At the DFT (PBE) level, Sb2FeGaO6 (R3, no. 146) (-3% biaxial strain in the (0001) plane, other dimensions held) (remark: doubtful: the k-points may have missed a band edge, or a crossing of bands) shows a directionally averaged hole effective mass (harmonic mean) of 2.499 m_0.
According to hybrid DFT (HSE06), wurtzite BeO (P63mc) (+2.4% biaxial strain in the (10-10) plane, other dimensions held) has a computed direct band gap of 8.920 eV. When unstrained BeO (wurtzite, P63mc) is measured, the band gap is 10.6 eV.
At the DFT (PBEsol) level, PbGe7 (P3m1, no. 156) shows an average volume per atom of 24.8 A^3/atom.
According to DFT (PBE), Mn4HgO8 (C2/m, no. 12) (on the lattice of Mn4ZnO8) (remark: doubtful) has an electronic DOS in a window of about ±0.4 eV centered on the Fermi energy of 0.403 states/eV per atom and a near-EF spin polarization of 37.53 %.